Lattice constant a: theory against experiment

1T-HfS2 (P-3m1): calculated: rVV10 3.668 Å; r2SCAN+rVV10 3.63 Å; r2SCAN+D3(BJ) 3.62 Å; HSE06+D3 3.616 Å; PBE+D3(BJ) 3.605 Å; rev-vdW-DF2 3.613 Å | measured: 3.635 Å; 3.63 Å (1T layered); 3.64 Å (hexagonal)
Cs2UCl6 (P-3m1): calculated: PBEsol 7.423 Å | measured: 7.492 Å (diffraction); 7.478 Å (K2GeF6 type); 7.504 Å (diffraction)
LaFeGe3 (I4mm): calculated: PBEsol 4.303 Å; r2SCAN 4.34 Å | measured: 4.368 Å (single crystal, 300 K, single-crystal X-ray diffraction); 4.368 Å (powder X-ray diffraction); 4.366 Å (295 K, diffraction)
NaCrTe2 (P-3m1): calculated: PBEsol 4.014 Å | measured: 4.005 Å (powder X-ray diffraction)
Chevrel phase PuMo6Se8 (R-3): calculated: PBEsol 9.272 Å | measured: 9.48 Å (rhombohedral, hexagonal axes)
Ruddlesden–Popper Ba3Sn2O7: calculated: r2SCAN 4.148 Å; PBEsol 4.143 Å; PBE 4.198 Å | measured: 4.129 Å (powder)
Tm3Ni13B2 (P6/mmm): calculated: PBE 4.898 Å | measured: 4.92 Å (298 K)
Nb3Bi (Pm-3n): calculated: PBE 5.373 Å; r2SCAN 5.352 Å | measured: 5.32 Å (A15, high-pressure synthesised)